Computed values

monoclinic Rb$_4$Ge(P$_2$S$_6$)$_2$ (space group #15), using the r2SCAN-rVV10 relaxed structure by DFT-HSE06 => calculated E$_g$ 3.16 eV [expt.: Rb4Ge(P2S6)2 (monoclinic): band gap 3.0 eV]
monoclinic Pb$_3$BiV$_3$O$_{12}$ (space group #9) by PBE0 => calculated E$_g$ 4.58 eV
orthorhombic PrLuSe$_3$ (space group #63) by HSE06+D3 (remark: 4f levels left out) => calculated E$_g$ 0.99 eV [expt.: band gap 1.56 eV (powder, diffuse reflectance)]
B20 FeSi, at the r²SCAN equilibrium geometry by TASK => calculated E$_g$ 0.00 eV [expt.: band gap 0.06 eV (ε, B20)]
Rb2Zn3(SeO3)4 (space group P21/c) by r2SCAN0 => calculated E$_g$ 6.70 eV
8H hexagonal perovskite LiBa$_4$Ta$_3$O$_{12}$ by r2SCANh => calculated E$_g$ 4.55 eV
hexagonal Ba$_4$Ge$_3$S$_9$Cl$_2$ (space group #173) by PBE0 => calculated E$_g$ 4.56 eV [expt.: band gap 2.91 eV (hexagonal)]
wurtzite-derived Zn$_2$PN$_3$, at the r²SCAN equilibrium geometry by r2SCAN's gap plus its shift to 300 K, by r2SCAN's harmonic phonons, and in part a learned potential's expansion of a structure that it relaxed and DFT didn't => calculated E$_g$ 2.72 eV [expt.: band gap 3.8 eV (powder, 295 K, diffuse reflectance)]
B1 AgBr, at the r²SCAN equilibrium geometry by r2SCANh => calculated E$_g$ 2.01 eV [expt.: band gap 2.5 eV (powder, UV-vis diffuse reflectance)]
DyFeO3 (space group Pnma) by PBE+U (remark: 4f levels left out) => calculated E$_g$ 2.11 eV [expt.: DyFeO3 (Pnma): band gap 2.1 eV (nanostructure)]
NaLiHSiB3O8 (space group P21/c) by BEEF-vdW => calculated E$_g$ 5.39 eV
alpha-KNO$_3$ by r2SCANh => calculated E$_g$ 4.61 eV
chalcopyrite CuAlSe$_2$, at the r²SCAN equilibrium geometry by DFT-HSE06 => calculated E$_g$ 2.28 eV [expt.: band gap 2.7 eV (chalcopyrite, 298 K)]
rhombohedral Ag$_5$IO$_6$ (space group #167), at the r²SCAN equilibrium geometry by an optimally tuned hybrid with spin-orbit coupling => calculated E$_g$ 2.04 eV [expt.: band gap 1.4 eV (optical)]
CoTa2O6 (space group P42/mnm) by HSEsol => calculated E$_g$ 3.78 eV [expt.: optical gap 3.22 eV (taking the gap as direct, at an unstated temperature, by diffuse reflectance, on a powder)]
c-Zr3N4 (space group I-43d), on the r2SCAN structure by QSGW with the vertex => calculated E$_g$ 1.85 eV [expt.: band gap 1.6 eV (cubic Th3P4 type, direct; spectroscopy combined with theory, soft X-ray spectroscopy)]